Simulation summary

Cu4Sb [I4/m] | DFT-LDA | density of states within about 0.2 eV of the Fermi level: 0.281 states/eV per atom
Al3B2As4Sb [R3m] | PET-MAD-S 1.6 (machine-learned potential) | elastic constant C44: 41.94 GPa | Poisson's ratio (Hill average): 0.253 | Vickers hardness (empirical estimate): 6.968 GPa | longitudinal speed of sound in a polycrystal: 5.696 km/s | transverse speed of sound in a polycrystal: 3.275 km/s | elastic Debye temperature: 397.4 K
YCrF6 [Fm-3m] | PET-OMat-S (machine-learned potential) (remark: without LO-TO splitting) | highest zone-center phonon: 609 cm-1
CsGaGeSeS3 [P1] | GGA-PBEsol | formation energy: -0.68 eV/atom
Sr2In2Al2Te5Se3 [P1] | PET-MAD-S 1.6 (machine-learned potential) | formation energy: -1.11 eV/atom
Ti4Bi2SbAs5 [Pm] | DFT-LDA | volume: 18.3 Å³/atom
CaCd4Zn2 [I4/mmm] | N12 | volume: 20.6 Å³/atom
BaMn2BiAs [I4mm] | SevenNet-0 (machine-learned potential) (remark: not the ground state; without LO-TO splitting) | highest zone-center phonon: 265 cm-1
NbVB4 [Pmmm], 1 + 1 superlattice | MS2 | formation energy: -0.68 eV/atom
NaMgSb [F-43m] | GGA-PBEsol | elastic constant C44: 20.80 GPa | Poisson's ratio (Hill average): 0.246 | longitudinal speed of sound in a polycrystal: 4.279 km/s | transverse speed of sound in a polycrystal: 2.484 km/s | elastic Debye temperature: 271.5 K
InGaAl3P5 [Imm2] | r²SCAN+D3(BJ)-ATM (remark: doubtful) | electron effective mass: 0.34 m_e
hexagonal close-packed zirconium, +4.5% shear strain between [11-20] and [0001] | GGA-PBEsol | resistivity at 300 K: 50.4 μΩ cm [expt.: unstrained Zr (P63/mmc): resistivity 41 μΩ cm (293 K, soft)]
Rb2Ca2SbBi [P4mm] | HSE | formation energy: -0.86 eV/atom
cubic copper nitride | rev-vdW-DF2 (remark: without LO-TO splitting) | highest zone-center phonon: 648 cm-1 [expt.: Cu3N (cubic anti-ReO3, Pm-3m): highest zone-centre phonon 629.1 cm⁻¹ (film, FTIR reflectivity and transmissivity)]
In2GaAlSb4 [P3m1] | HSE (remark: without LO-TO splitting) | highest zone-center phonon: 318 cm-1
FrOsF6 [R-3m] | r²SCAN+rVV10 (remark: doubtful) | hole mass (harmonic mean over directions): 9.282 m_e